Calculations on Sb incorporated on the Se sublattice (SbSe) (site 2 of 2) in a sheet of Mo4S5Se2Te (substituted fraction x = 1/8) with HSEsol yield a calculated largest eigenvalue gap in the neighborhood of the Fermi level of 1.248 eV, a net spin magnetic moment per cell of 1 Bohr magnetons and a maximum local spin moment of 0.234 Bohr magnetons.
Calculations on Ag incorporated on the Ni sublattice (AgNi) in dinickel orthosilicate (No. 227) (substituted fraction x = 1/8) with HISS (remark: doubtful) yield a calculated largest eigenvalue gap in the neighborhood of the Fermi level of 2.350 eV.
With DFT-PBEsol, we obtain for Zn5CdS4Se2 (No. 6) a calculated largest eigenvalue gap in the neighborhood of the Fermi level of 1.449 eV and a calculated E_LUMO − E_HOMO of 1.449 eV.
Calculations on the neutral H vacancy (VH) in RhAgCaH6 (No. 216) (simulation box of 72 atoms) with DFT-PBEsol (remark: doubtful: the moment doesn't fit the electron count, so bands are partly filled on this k-mesh) yield a calculated largest eigenvalue gap in the neighborhood of the Fermi level of 0.577 eV and a calculated E_LUMO − E_HOMO of 0.000 eV.
Calculations on Zn incorporated on the Ge sublattice (ZnGe) in scheelite zirconium orthogermanate (substituted fraction x = 1/4) with LDA+U yield a calculated largest eigenvalue gap in the neighborhood of the Fermi level of 3.699 eV and a calculated E_LUMO − E_HOMO of 0.000 eV.
Calculations on a neutral F interstitial defect (F_i) in BiCdKCl6 (No. 149) (simulation box of 27 atoms) with DFT-HSE06 yield a calculated largest eigenvalue gap in the neighborhood of the Fermi level of 2.665 eV, a calculated E_LUMO − E_HOMO of 2.253 eV, a net spin magnetic moment per cell of 1 Bohr magnetons and a maximum local spin moment of 0.450 Bohr magnetons.
With mBEEF, we obtain for Al2In2PAs3 (No. 156) a calculated largest eigenvalue gap in the neighborhood of the Fermi level of 1.013 eV and a calculated E_LUMO − E_HOMO of 1.013 eV.
Experiment gives undoped CdP2 (phase not stated) a band gap of 2.02 eV. Calculations on B incorporated on the P sublattice (BP) (site 2 of 2) in cadmium diphosphide (No. 33) (substituted fraction x = 1/16) with RS-DDH yield a calculated largest eigenvalue gap in the neighborhood of the Fermi level of 1.014 eV and a calculated E_LUMO − E_HOMO of 1.014 eV.
With DD-RSH-CAM, we obtain for the neutral Te vacancy (VTe) (site 5 of 6) in ordered Cd0.375Zn0.625Te (No. 25) (simulation box of 32 atoms) a calculated largest eigenvalue gap in the neighborhood of the Fermi level of 2.253 eV and a calculated E_LUMO − E_HOMO of 2.253 eV.
Calculations on Si incorporated on the N sublattice (SiN) (next to 2 Ga and 4 Sc) in ordered Sc0.75Ga0.25N (No. 65) (12.5% Si doping) with DFT-HSE06 yield a calculated largest eigenvalue gap in the neighborhood of the Fermi level of 0.754 eV and a calculated E_LUMO − E_HOMO of 0.000 eV.
Calculations on Sn2Hf3S2Se8 (No. 164) with AK13 yield a calculated largest eigenvalue gap in the neighborhood of the Fermi level of 0.829 eV and a calculated E_LUMO − E_HOMO of 0.829 eV.
When AgAlS2 (I-42d) is measured, the band gap is 3.13 eV (single crystal, room-temperature gap). Calculations on silver thioaluminate (No. 156) with RS-DDH yield a calculated largest eigenvalue gap in the neighborhood of the Fermi level of 2.849 eV and a calculated E_LUMO − E_HOMO of 2.849 eV.
Calculations on wolframite-type InVO4 (P2/c) with SOGGA11 yield a calculated largest eigenvalue gap in the neighborhood of the Fermi level of 1.793 eV and a calculated E_LUMO − E_HOMO of 1.793 eV.
With DD-r2SCANH, we obtain for a neutral O vacancy (site 2 of 2) in Cd2HfSnO6 (R3) (30-atom cell) (remark: doubtful: a label or description may not fit the structure that was computed) a calculated largest eigenvalue gap in the neighborhood of the Fermi level of 3.014 eV and a calculated E_LUMO − E_HOMO of 3.014 eV.
With DFT-HSE06, we obtain for the neutral Ga self-interstitial (Ga_i) in Ga4In4P3As5 (No. 156) (simulation box of 48 atoms) a calculated largest eigenvalue gap in the neighborhood of the Fermi level of 0.256 eV and a calculated E_LUMO − E_HOMO of 0.000 eV.
Calculations on Mg2Cd2HgTe5 (C2) with DFT-HSE06 yield a calculated largest eigenvalue gap in the neighborhood of the Fermi level of 1.838 eV and a calculated E_LUMO − E_HOMO of 1.838 eV.
With DFT-HSE06, we obtain for H substituting for O in double perovskite Sr2AlTaO6 (Fm-3m) (1 in 24) a calculated largest eigenvalue gap in the neighborhood of the Fermi level of 3.974 eV, a calculated E_LUMO − E_HOMO of 0.885 eV, a net spin magnetic moment per cell of 1 Bohr magnetons and a maximum local spin moment of 0.627 Bohr magnetons.
With MS-PBEl, we obtain for Bi substituting for S (site 1 of 3) in Y3CuSnS7 (P63) (1 in 14) a calculated largest eigenvalue gap in the neighborhood of the Fermi level of 0.794 eV and a calculated E_LUMO − E_HOMO of 0.000 eV.
With DFT-HSE06, we obtain for Ni incorporated on the Zn sublattice (NiZn) (site 1 of 2) in ordered Mg0.5Zn0.5Se (No. 8) (biaxially strained by +0.8% in the (10-10) plane ({211} in cubic notation), substituted fraction 1/8) (remark: doubtful) a calculated largest eigenvalue gap in the neighborhood of the Fermi level of 1.959 eV.
Calculations on Sn substituting for Al (site 1 of 2) in CaAl2O4 (P21/m) (1 in 8) with DFT-HSE06 yield a calculated largest eigenvalue gap in the neighborhood of the Fermi level of 3.642 eV, a calculated E_LUMO − E_HOMO of 1.145 eV, a net spin magnetic moment per cell of 1 Bohr magnetons and a maximum local spin moment of 0.171 Bohr magnetons.
With r2SCAN+D3(BJ)-ATM, we obtain for AlGaMgO4 (No. 12) a calculated largest eigenvalue gap in the neighborhood of the Fermi level of 4.591 eV and a calculated E_LUMO − E_HOMO of 4.591 eV.
Calculations on Se incorporated on the O sublattice (SeO) (5-fold site) in WSrBa2O6 (No. 12) (substituted fraction x = 1/24) with DFT-r2SCAN yield a calculated largest eigenvalue gap in the neighborhood of the Fermi level of 2.834 eV and a calculated E_LUMO − E_HOMO of 2.834 eV.
Calculations on Ca substituting for Ag (site 4 of 4) in Ag4CdGe2S7 (Cc) (1 in 8) with DFT-HSE06 (remark: doubtful: a missing or small moment may come from starting with too little spin, or none) yield a calculated largest eigenvalue gap in the neighborhood of the Fermi level of 1.459 eV and a calculated E_LUMO − E_HOMO of 0.000 eV.
Calculations on HfTeH2 (R3m) with LAK yield a calculated largest eigenvalue gap in the neighborhood of the Fermi level of 0.705 eV and a calculated E_LUMO − E_HOMO of 0.705 eV.